Calculated properties

PET-OMat-S (machine-learned potential) predicts that AlV2 [#136] (remark: without LO-TO splitting) has a highest optical phonon frequency at Γ of 451 cm^-1.
PET-OMAD-S (machine-learned potential) gives AlInAsSb [#160] (remark: without LO-TO splitting) a highest optical phonon frequency at Γ of 339 cm^-1.
PET-MAD-S 1.6 (machine-learned potential) predicts that ZnLiF3 [#63] (remark: without LO-TO splitting) has a highest optical phonon frequency at Γ of 463 cm^-1.
rVV10 predicts that Ge4SSe2Te [#6] (under biaxial strain of +1.5% in the (001) plane) (remark: without LO-TO splitting) has a highest optical phonon frequency at Γ of 275 cm^-1.
DFT-LDA gives Bi2Co2TiZr [#115] (remark: without LO-TO splitting) a highest optical phonon frequency at Γ of 254 cm^-1.
MACE-MPA-0 (machine-learned potential) predicts that Pt3Au [Pm-3m] (remark: without LO-TO splitting) has a highest optical phonon frequency at Γ of 163 cm^-1.
DFT (PBE) predicts that 2H-CuGaO2 [P63/mmc] (-0.8% biaxial strain in the (0001) plane) (remark: without LO-TO splitting) has a highest optical phonon frequency at Γ of 720 cm^-1. In the lab, unstrained CuGaO2 (rhombohedral delafossite, R-3m) shows a highest zone-centre phonon of 729 cm⁻¹ (Raman spectroscopy).
DFT (PBEsol) gives Al2PSb [#160] (external pressure of 2 GPa) (remark: without LO-TO splitting) a highest optical phonon frequency at Γ of 428 cm^-1.
DFT (PBE) gives MoW3O12 [#75] (under biaxial strain of +0.75% in the (001) plane) (remark: without LO-TO splitting) a highest optical phonon frequency at Γ of 1032 cm^-1.
DFT (PBEsol) gives rutile TiO2 [P42/mnm] (+1% uniaxial strain along [100]) (remark: without LO-TO splitting) a highest optical phonon frequency at Γ of 790 cm^-1. Experimentally, unstrained TiO2 (rutile, P42/mnm) has a highest zone-centre phonon of 826 cm⁻¹ (single crystal, B2g mode).
DFT (PBEsol) predicts that an atomically thin sheet of ZrHf2S2Se4 (in-plane uniaxial ε = +2.25%, ⊥ shortest lattice translation) (remark: without LO-TO splitting) has a highest optical phonon frequency at Γ of 297 cm^-1.
optB88-vdW gives 2H-WSe2 [P63/mmc] (remark: without LO-TO splitting) a highest optical phonon frequency at Γ of 296 cm^-1. In experiments on WSe2 (P63/mmc), the highest zone-centre phonon is 310 cm⁻¹ (resonant Raman scattering).
PBE+D3(BJ) predicts that zinc-blende indium phosphide [#216] (remark: without LO-TO splitting) has a highest optical phonon frequency at Γ of 296 cm^-1. In experiments on it, the highest zone-centre phonon is 306.9 cm⁻¹ (zinc blende (B3), confocal micro-Raman).
MACE-MPA-0 (machine-learned potential) gives Zn4SSeTe2 [#160] (remark: without LO-TO splitting) a highest optical phonon frequency at Γ of 280 cm^-1.
PET-OMAD-S (machine-learned potential) gives wurtzite copper(I) iodide [#186] (remark: without LO-TO splitting) a highest optical phonon frequency at Γ of 156 cm^-1. In the lab, CuI (zinc blende (gamma), F-43m) shows a highest zone-centre phonon of 133.3 cm⁻¹ (single crystal, 10 K, first-order Raman scattering).
DFT (PBE) gives SnVSrBaO6 [#156] (remark: without LO-TO splitting) a highest optical phonon frequency at Γ of 620 cm^-1.
MACE-MPA-0 (machine-learned potential) gives Ba2HgZnO4 [P2] (remark: without LO-TO splitting) a highest optical phonon frequency at Γ of 571 cm^-1.
PET-OMAD-S (machine-learned potential) predicts that NbZrSi2 [#47] (remark: without LO-TO splitting) has a highest optical phonon frequency at Γ of 398 cm^-1.
MACE-MPA-0 (machine-learned potential) predicts that Sn2GeSiSe8 [#35] (remark: without LO-TO splitting) has a highest optical phonon frequency at Γ of 257 cm^-1.
DFT (PBEsol) gives YSi2 [P6/mmm] (+3% biaxial strain in the (0001) plane) (remark: without LO-TO splitting) a highest optical phonon frequency at Γ of 349 cm^-1.
PET-MAD-S 1.6 (machine-learned potential) gives GaAlInP3 [#8] (remark: without LO-TO splitting) a highest optical phonon frequency at Γ of 434 cm^-1.
DFT (PBEsol) predicts that NbTaLi2O6 [#148] (uniaxially strained by -3.6% along [0001], zero transverse strain) (remark: without LO-TO splitting) has a highest optical phonon frequency at Γ of 918 cm^-1.
DFT (PBEsol) gives MgZn2O3 [R3] (at 5 GPa) (remark: without LO-TO splitting) a highest optical phonon frequency at Γ of 588 cm^-1.
DFT (PBEsol) predicts that EuGe2-type calcium disilicide (under biaxial strain of -0.75% in the (11-20) plane) (remark: without LO-TO splitting) has a highest optical phonon frequency at Γ of 441 cm^-1. Experiment gives unstrained CaSi2 (layered Zintl phase, R-3m) a highest zone-centre phonon of 415 cm⁻¹ (powder, Raman spectroscopy).